Sn (space group Fd-3m), at 8 GPa by DFT-PBE => volume per atom 31.6 Å³/atom; vs lab value: Sn (Fd-3m) at ambient pressure: volume 34.19 Å³/atom (diffraction)
Al1 Ga2 N4 Y1 (space group Pm) by PET-OMAD-S+D3(BJ) (machine-learned potential) => volume per atom 12.3 Å³/atom
ordered Sn₀.₅Si₀.₅O₂ (space group P2), (001)-plane biaxial strain: -2% by HSE03 => calculated minimum direct band gap 4.229 eV
TiO2 (space group P6422), -1% biaxial strain in the (0001) plane by Buckingham (force field) => volume per atom 21.3 Å³/atom; vs lab value: unstrained TiO2 (P42/mnm): volume 10.39 Å³/atom (diffraction)
Ir1 Sr2 V3 (space group P6₃/mmc) by DFT-PBE => magnetization M 0.00 μB/atom
Al2 Ga1 In1 N4 (space group Pm) by HSE06@PBE => calculated energy band gap 2.73 eV
Hf1 Mo2 O8 V1 (space group P4̄m2) by DFT-r2SCAN => magnetization M 0.15 μB/atom
Au3Bi3In2Sn (space group P3m1), +1% biaxial strain in the (0001) plane by DFT-PBE (remark: doubtful) => strain energy 1.014 meV/atom
Nb1 O8 Ta1 Y2 (space group C222), -1.2% axial strain in the [001] direction by DFT-PBE => largest Y–ligand distance in the first coordination shell 2.163 Å, average lateral strain 0.501 %
ZrTa3Nb4N8 (space group P3m1), at 12 GPa by DFT-PBE => calculated energy band gap 0.00 eV
Hf1 Mo1 O5 (space group Pmn2₁), at a pressure of 6 GPa by DFT-PBEsol => electron effective mass m* 0.98 mₑ
ordered GaTe₀.₅Se₀.₅ (space group R3m) by PBE+D3(BJ) => lowest zone-centre optic mode frequency (negative when imaginary) 49.54 cm^-1
ordered HgS₀.₅Se₀.₅ (space group P6₃mc) by DFT-PBE => lowest zone-centre optic mode frequency (negative when imaginary) 19.09 cm^-1
Ge1 Nb1 Si9 W4 (space group I4mm) by DFT-r2SCAN (remark: doubtful: it includes the strain energy of another functional's geometry) => E_form -0.28 eV/atom
C6 Mo3 Ta2 W1 (space group Cm), +3% axial strain in the [001] direction by DFT-PBE => average lateral strain -0.737 %
Al6 As1 Sb5 (space group Pm) by PET-OMAD-S (machine-learned potential) => volume per atom 28.0 Å³/atom
2H-SnS₂, (0001)-plane biaxial strain: -1.6% by GW (G0W0 from PBE) => calculated energy band gap 2.25 eV; vs lab value: unstrained SnS2 (berndtite, P-3m1): band gap 2.1 eV
Al1 Ba1 F2 O3 P1 (space group P6̄2c) by DFT-PBEsol => D_calc 4.112 g/cc, avg. NN distance r_NN 1.921 Å, cell parameter a 5.306 Å, unit cell dimension c 9.316 Å, average nearest-neighbor distance at the 3-coordinate P site 1.746 Å
N1 Nb1 (space group P6₃/mmc), at the lattice parameters of HfN by AM05 => N(E) within ~0.2 eV of E_F 0.312 states/eV per atom
In2Ga5As7 (space group R3m), +2% biaxial strain in the (0001) plane, other dimensions held by DFT-PBE => avg. NN distance r_NN 2.533 Å, minimum first-shell distance around Ga 2.499 Å, largest Ga–ligand distance in the first coordination shell 2.571 Å
O2 Si1 (space group Ima2), -0.75% axial strain in the [100] direction by non-SCC DFTB (tight binding) => strain energy 0.107 meV/atom, σ (uniaxial, tension positive) -0.254 GPa
ordered MoS₀.₂₅Te₁.₇₅ (space group Pm), [100]–[001] shear strain: +3.6% by DFT (LDA) => strain energy 1.899 meV/atom, shear stress 0.697 GPa
Ba2 Cr1 Mn1 O6 (space group P3̄m1) by PW91 => calculated energy band gap 0.00 eV
Lu2O3 (space group P-4m2), on the lattice of Gd2O3 by DFT-HSE06 => calculated energy band gap 2.68 eV; vs lab value: unstrained Lu2O3 (Ia-3): band gap 5.5 eV